Calculated properties

terbium iron garnet (Ia-3d)
functional: PBE+D3
lattice constant a: 12.375 Å
expt.: a = 12.436 Å (garnet, 298 K)

CeTl2P2S7 (P2_1/c)
functional: MS2
lattice constant a: 9.468 Å
lattice constant b: 6.770 Å
lattice constant c: 20.741 Å
cell angle β: 108.74 degrees

Au3Tm (Pmmn)
functional: hybrid DFT (HSE06)
lattice constant a: 4.969 Å
lattice constant b: 6.121 Å
lattice constant c: 5.068 Å
expt.: a = 5.068, b = 6.03, c = 4.93 Å (diffraction, on the paper's own axes)

Nd10OSe14 (I41/acd)
functional: DFT (r2SCAN)
lattice constant a: 15.727 Å
lattice constant c: 20.797 Å
expt.: a = 15.598, c = 20.629 Å (293 K, diffraction)

chalcopyrite FeAgSe2
functional: hybrid DFT (HSE06)
lattice constant a: 5.967 Å
lattice constant c: 11.073 Å

Y5Si3 (P63/mcm)
functional: MS2
lattice constant a: 8.438 Å
lattice constant c: 6.351 Å
expt.: a = 8.403, c = 6.303 Å (Mn5Si3 type)

C12A7 (I-4)
functional: RPBE
lattice constant a: 12.234 Å
lattice constant c: 12.126 Å

dichromium nitride (P-31m)
functional: RPBE
lattice constant a: 4.824 Å
lattice constant c: 4.526 Å
expt.: a = 4.8, c = 4.472 Å (N sites partially disordered)

sperrylite (platinum diarsenide)
functional: DFT (LDA)
lattice constant a: 5.943 Å
expt.: a = 5.95 Å (C2 (pyrite type), diffraction)

Ti5Ge3 (P6_3/mcm)
functional: SCAN
lattice constant a: 7.522 Å
lattice constant c: 5.171 Å
expt.: a = 7.537, c = 5.223 Å (Mn5Si3 type, X-ray diffraction)

Cs2Hg3I8 (Cm)
functional: r²SCAN+D3
lattice constant a: 7.410 Å
lattice constant b: 22.019 Å
lattice constant c: 7.741 Å
cell angle β: 110.04 degrees

yttrium disilicide (P6/mmm)
functional: DFT (r2SCAN)
lattice constant a: 4.068 Å
expt.: a = 3.85, c = 4.14 Å (AlB2 type)

yttrium hexaboride (Pm-3m)
functional: r²SCAN+D4
lattice constant a: 4.078 Å
expt.: a = 4.08 Å (CaB6 type)

In3Lu5 (P6_3/mcm)
functional: optB88-vdW
lattice constant a: 8.821 Å
lattice constant c: 6.336 Å

rock-salt niobium monocarbide
functional: HSEsol
lattice constant a: 4.432 Å
expt.: a = 4.47 Å (face centered cubic)

kagome iron germanide
functional: HSEsol
lattice constant a: 5.000 Å
lattice constant c: 4.153 Å
expt.: a = 5.003 Å (hexagonal, X-ray diffraction)

D022 vanadium trialuminide (I4/mmm)
functional: optB88-vdW
lattice constant a: 3.762 Å
lattice constant c: 8.311 Å
expt.: a = 3.78, c = 8.33 Å (D0_22)

orthorhombic PtSi (Pnma)
functional: DFT-PBE
lattice constant a: 5.663 Å
lattice constant b: 3.628 Å
lattice constant c: 5.990 Å
expt.: a = 5.61, b = 3.6, c = 5.95 Å (powder, X-ray diffraction, on the paper's own axes)

Ru4CeP12 (Im-3)
functional: DFT (LDA)
lattice constant a: 7.969 Å
expt.: a = 8.042 Å (polycrystal, X-ray diffraction)

Ca5B3O9F (Cm)
functional: LAK
lattice constant a: 8.143 Å
lattice constant b: 16.089 Å
lattice constant c: 3.545 Å
cell angle β: 100.76 degrees
expt.: a = 8.129, b = 16.051, c = 3.539 Å (diffraction structure determination, on the paper's own axes)

manganese sesquioxide (Pbca)
functional: r²SCAN+rVV10
lattice constant a: 9.355 Å
lattice constant b: 9.423 Å
lattice constant c: 9.354 Å
expt.: a = 9.412, b = 9.418, c = 9.423 Å (diffraction, on the paper's own axes)

SrIn2As2 (P63/mmc)
functional: AM05
lattice constant a: 4.239 Å
lattice constant c: 18.012 Å
expt.: a = 4.222, c = 18.11 Å (hexagonal EuIn2P2 type, single crystal, 200 K, single-crystal X-ray diffraction)

CdI2-type magnesium iodide
functional: DFT-PBE
lattice constant a: 4.208 Å
lattice constant c: 7.842 Å
expt.: a = 4.15, c = 6.89 Å (CdI2 type (C6))

monoclinic arsenic tritelluride
functional: r²SCANh
lattice constant a: 15.102 Å
lattice constant b: 4.007 Å
lattice constant c: 10.222 Å
cell angle β: 93.38 degrees
expt.: a = 14.4 Å (300 K, on the paper's own axes)